| crystal | space group | theory | volume [Å³ per atom] | experiment |
|---|---|---|---|---|
| CuGaS2 | R-3m, no. 166 | DFT-PBEsol | 18.9 | CuGaS2 (I-42d): volume 18.75 Å³/atom (diffraction) |
| SnTaNbO6 | Cm, no. 8 | DFT (r2SCAN) | 14.9 | - |
| ordered RaSr0.5Ca0.5Br4 | C2/m, no. 12 | hybrid DFT (HSE06) | 36.6 | - |
| SrMg2Sn2 | I4/mmm, no. 139 | TM | 27.3 | - |
| Ti4RhAu7 | C2/m, no. 12 | DFT-PBEsol | 16.3 | - |
| SrRhF6 | R-3, no. 148 | DFT-PBEsol | 17.0 | - |
| Ta4As5P3 | P1 | HISS | 16.8 | - |
| ordered In0.5Al0.5As0.25Sb0.75 | P-4m2, no. 115 | PET-OMAD-S (machine-learned potential) | 30.2 | - |